InGaSb2 (Ima2) / PET-OMAD-S+D3(BJ) (machine-learned potential) / longitudinal speed of sound in a polycrystal 3.709 km/s / transverse speed of sound in a polycrystal 1.987 km/s / elastic Debye temperature 211.8 K
fcc Ni, initial structure: fcc / ADP (force field) / longitudinal speed of sound in a polycrystal 5.745 km/s / transverse speed of sound in a polycrystal 3.090 km/s / elastic Debye temperature 463.2 K; vs experiment: longitudinal speed of sound = 5.81 km/s (298 K), transverse speed of sound = 3.13 km/s (polycrystal), Debye temperature = 456 K (bulk)
ferrite (Fe) / MEAM (force field) / longitudinal speed of sound in a polycrystal 6.051 km/s / transverse speed of sound in a polycrystal 3.315 km/s / elastic Debye temperature 484.2 K; vs experiment: longitudinal speed of sound = 5960 m/s, or 5.96 km/s (298 K, Armco iron), transverse speed of sound = 3226 m/s (bcc, polycrystal), Debye temperature = 460 K (298 K, calorimetric, from heat capacity)
MgZnSc4O8 (F-43m) / MACE-MPA-0 (machine-learned potential) / longitudinal speed of sound in a polycrystal 7.938 km/s / transverse speed of sound in a polycrystal 4.272 km/s / elastic Debye temperature 615.9 K
SnN (Fm-3m) / MACE-MPA-0 (machine-learned potential) / longitudinal speed of sound in a polycrystal 5.594 km/s / transverse speed of sound in a polycrystal 2.808 km/s / elastic Debye temperature 382.1 K
Mg4Al6O12S (I-43m) / SevenNet-l3i5+D3(BJ) (machine-learned potential) / longitudinal speed of sound in a polycrystal 7.715 km/s / transverse speed of sound in a polycrystal 3.967 km/s / elastic Debye temperature 552.2 K
beta-HgS / r2SCAN+rVV10 / longitudinal speed of sound in a polycrystal 3.253 km/s / transverse speed of sound in a polycrystal 1.333 km/s / elastic Debye temperature 152.0 K; vs experiment: HgS (cinnabar, P3121): longitudinal speed of sound = 2.4 km/s, transverse speed of sound = 1.27 km/s; HgS (phase not stated): Debye temperature = 152 K (calorimetric, extrapolated to 0 K)
galena (PbS) (Fm-3m) / DFT-PBEsol / longitudinal speed of sound in a polycrystal 3.664 km/s / transverse speed of sound in a polycrystal 2.060 km/s / elastic Debye temperature 231.6 K; vs experiment: longitudinal speed of sound = 3450 m/s, or 3.45 km/s (300 K, ultrasonic pulse-echo), transverse speed of sound = 1900 m/s (300 K, ultrasonic pulse-echo), Debye temperature = 227 K (cubic, single crystal)
L12 NiPd3 / SevenNet-0 (machine-learned potential) / longitudinal speed of sound in a polycrystal 4.964 km/s / transverse speed of sound in a polycrystal 2.305 km/s / elastic Debye temperature 317.7 K
diamond-cubic Ge / DFT-r2SCAN / longitudinal speed of sound in a polycrystal 5.245 km/s / transverse speed of sound in a polycrystal 3.216 km/s / elastic Debye temperature 372.2 K; vs experiment: longitudinal speed of sound = 5400 m/s, transverse speed of sound = 3.2 km/s (cubic), Debye temperature = 370 K (diamond structure, approximate value)
half-Heusler ScAuSn (F-43m) / PET-OMAD-S (machine-learned potential) / longitudinal speed of sound in a polycrystal 4.096 km/s / transverse speed of sound in a polycrystal 2.191 km/s / elastic Debye temperature 260.0 K
ZnSe (Fm-3m) / PET-OMat-S (machine-learned potential) / longitudinal speed of sound in a polycrystal 4.445 km/s / transverse speed of sound in a polycrystal 2.306 km/s / elastic Debye temperature 285.6 K; vs experiment: ZnSe (F-43m): longitudinal speed of sound = 4.27 km/s (298 K), transverse speed of sound = 2.46 km/s, Debye temperature = 275 K (low-temperature limit)
Pd (Fm-3m) / EAM (force field) / longitudinal speed of sound in a polycrystal 4.659 km/s / transverse speed of sound in a polycrystal 2.028 km/s / elastic Debye temperature 278.2 K; vs experiment: longitudinal speed of sound = 4540 m/s (fcc, 293 K), transverse speed of sound = 1900 m/s (fcc), Debye temperature = 275 K
cubic perovskite ScLaO3 (Pm-3m), on the lattice of ScInO3 / SevenNet-0 (machine-learned potential) / longitudinal speed of sound in a polycrystal 6.957 km/s / transverse speed of sound in a polycrystal 3.878 km/s / elastic Debye temperature 538.9 K
rock-salt ScN (Fm-3m) / DFT-PBEsol / longitudinal speed of sound in a polycrystal 9.997 km/s / transverse speed of sound in a polycrystal 6.191 km/s / elastic Debye temperature 910.5 K; vs experiment: Debye temperature = 721 K
Ga4Sb3P (P-43m), in the Ga4As3P lattice / SevenNet-0 (machine-learned potential) / longitudinal speed of sound in a polycrystal 4.527 km/s / transverse speed of sound in a polycrystal 1.312 km/s / elastic Debye temperature 156.8 K
rock-salt SrS / SevenNet-l3i5+D3(BJ) (machine-learned potential) / longitudinal speed of sound in a polycrystal 4.947 km/s / transverse speed of sound in a polycrystal 2.773 km/s / elastic Debye temperature 306.8 K
cubic Y2O3 / MACE-MPA-0 (machine-learned potential) / longitudinal speed of sound in a polycrystal 6.709 km/s / transverse speed of sound in a polycrystal 3.579 km/s / elastic Debye temperature 479.1 K; vs experiment: longitudinal speed of sound = 6.876 km/s (polycrystal, 99.99% dense, ultrasonic pulse-echo), transverse speed of sound = 3.609 km/s (cubic, polycrystal, 298 K, resonance), Debye temperature = 451 K
Ta6PtAl (Pm-3) / PET-OMAD-S (machine-learned potential) / longitudinal speed of sound in a polycrystal 4.399 km/s / transverse speed of sound in a polycrystal 2.326 km/s / elastic Debye temperature 301.5 K
rock-salt SnSe (Fm-3m), in the PbSe lattice / PET-MAD-S 1.6 (machine-learned potential) / longitudinal speed of sound in a polycrystal 3.443 km/s / transverse speed of sound in a polycrystal 2.007 km/s / elastic Debye temperature 214.3 K; vs experiment: unstrained SnSe (Pnma): transverse speed of sound = 1250 m/s (ultrasonic pulse echo), Debye temperature = 142 K (300 K, from elastic constants, derived from sound speeds along b, ultrasonic pulse-echo); unstrained SnSe (α, Pnma): longitudinal speed of sound = 2717 m/s
rock-salt SnS / DFT-PBE / longitudinal speed of sound in a polycrystal 4.386 km/s / transverse speed of sound in a polycrystal 2.498 km/s / elastic Debye temperature 283.0 K; vs experiment: SnS (Pnma): longitudinal speed of sound = 3715 m/s (ultrasonic pulse echo), transverse speed of sound = 1701 m/s (ultrasonic pulse echo); SnS (phase not stated): Debye temperature = 270 K (80 K)
Ge4Te3Se (Pm-3m) / DFT-PBEsol / longitudinal speed of sound in a polycrystal 4.327 km/s / transverse speed of sound in a polycrystal 2.673 km/s / elastic Debye temperature 301.2 K
B2 TaMo / MACE-MPA-0 (machine-learned potential) / longitudinal speed of sound in a polycrystal 5.243 km/s / transverse speed of sound in a polycrystal 2.384 km/s / elastic Debye temperature 311.8 K
EuZn3 (Fm-3m) / PET-OMat-S (machine-learned potential) / longitudinal speed of sound in a polycrystal 2.849 km/s / transverse speed of sound in a polycrystal 1.087 km/s / elastic Debye temperature 136.1 K
CsPbBr3 (Pm-3m), on the lattice of CsPbI3 / MACE-MPA-0 (machine-learned potential) / longitudinal speed of sound in a polycrystal 1.870 km/s / transverse speed of sound in a polycrystal 1.143 km/s / elastic Debye temperature 100.3 K
half-Heusler YNiBi (F-43m) / MACE-MPA-0 (machine-learned potential) / longitudinal speed of sound in a polycrystal 4.393 km/s / transverse speed of sound in a polycrystal 2.446 km/s / elastic Debye temperature 285.5 K
MgO (Fm-3m) / CHGNet 0.3.0 (machine-learned potential) / longitudinal speed of sound in a polycrystal 8.158 km/s / transverse speed of sound in a polycrystal 4.748 km/s / elastic Debye temperature 736.9 K; vs experiment: longitudinal speed of sound = 9.707 km/s (rock salt, 300 K, Hill average of single-crystal elastic constants, ultrasonic pulse), transverse speed of sound = 6.05 km/s (periclase, 298 K, isotropic aggregate (VRH)), Debye temperature = 946 K (limit as T approaches 0 K)
AuCu3-type ScGa3, in the ScAl3 lattice / SevenNet-l3i5 (machine-learned potential) / longitudinal speed of sound in a polycrystal 3.963 km/s / transverse speed of sound in a polycrystal 1.812 km/s / elastic Debye temperature 234.4 K
Mo3Co (Pm-3n) / PET-OMat-S (machine-learned potential) / longitudinal speed of sound in a polycrystal 6.103 km/s / transverse speed of sound in a polycrystal 3.124 km/s / elastic Debye temperature 427.4 K
B1 InN / DFT (LDA) / longitudinal speed of sound in a polycrystal 6.157 km/s / transverse speed of sound in a polycrystal 3.561 km/s / elastic Debye temperature 508.0 K; vs experiment: InN (P63mc): Debye temperature = 660 K (calorimetric, fit over narrow temperature range, heat capacity Debye fit)
gamma′-Fe3NiN / MACE-MPA-0 (machine-learned potential) / longitudinal speed of sound in a polycrystal 6.612 km/s / transverse speed of sound in a polycrystal 3.504 km/s / elastic Debye temperature 532.0 K
half-Heusler LuNiBi / PET-OMat-S+D3(BJ) (machine-learned potential) / longitudinal speed of sound in a polycrystal 3.850 km/s / transverse speed of sound in a polycrystal 2.295 km/s / elastic Debye temperature 274.3 K